Crystal  Symmetry  System  expt.  Functional  Remark  Result
ilmenite-type NaNbO₃  No. 148  ε_biax = -2% in the (0001) plane  -  vdW-DF2  -  strain-induced change in total energy 9.293 meV atom⁻¹; mean in-plane stress (negative in compression) -5.433 GPa
Ga₂AlPSb₂  No. 156  +1.5% strain applied along the [11̄00] axis  -  LDA  -  N(E) within ~0.2 eV of EF 0.049 states/eV per atom
Au₅Cu₄  No. 139  -  -  r2SCAN  -  unit-cell parameter c 3.567 Å; ρ 15.28 g/cc; mean nearest-neighbour (NN) spacing 2.652 Å
Ir2CuTa  Fm-3m  -  -  HSE06  -  theoretical band gap 0.0 eV
Nb₃CuAu₂Zn₆  No. 65  -  -  CHGNet 0.3.0 (machine-learned potential)  -  wavenumber of the lowest-lying optical phonon at the Brillouin zone centre (negative if imaginary) 40.72 1/cm
MgZn3O4  P-43m  -  MgZn3O4 (alloy, P63mc): band gap = 3.83 eV (film, optical absorption)  HSE06  -  theoretical minimum direct band gap 3.050 eV
rock-salt SrO  No. 225  +1.6% equibiaxial strain in (001), other strain components zero  unstrained SrO (Fm-3m): static permittivity = 13.3 (273 K, at 2 MHz)  r2SCAN  -  static relative permittivity 19
BeZn₂Se₂Te  No. 156  -  -  LC-ωPBE  -  theoretical band gap 7.0 eV
Sr₃AsCl₃  No. 221  -  -  r²SCAN+D3(BJ)  -  theoretical minimum direct band gap 1.984 eV
Na₂Cu₂ZrO₄  No. 12  -  -  PBEsol  -  formation enthalpy -1.8 eV per atom
In₃Al₂P₂Sb₃  No. 160  -  -  SCAN  doubtful: it includes the strain energy of another functional's geometry  formation enthalpy -0.2 eV per atom
MgAg2SiSe4  Pmn21  -  -  PBEsol  -  theoretical minimum direct band gap 0.835 eV
Ga₂AlP₃  No. 119  4.5 GPa  -  GFN1-xTB (tight binding)  -  cell volume per atom 21 Å^3/atom
Sr₅Te₃SSe  No. 8  -  -  r2SCAN  -  incompressibility 39 GPa
FrNa2AsS4  I-42m  +1.5% biaxial strain in the (100) plane  -  r2SCAN  -  wavenumber of the lowest-lying optical phonon at the Brillouin zone centre (negative if imaginary) 42.21 1/cm; direction-averaged optical dielectric constant 3.520; long-wavelength index of refraction (isotropic average) 1.876
delta-AuSn  P63/mmc  -  -  HSE06  -  wavenumber of the lowest-lying optical phonon at the Brillouin zone centre (negative if imaginary) 52.26 1/cm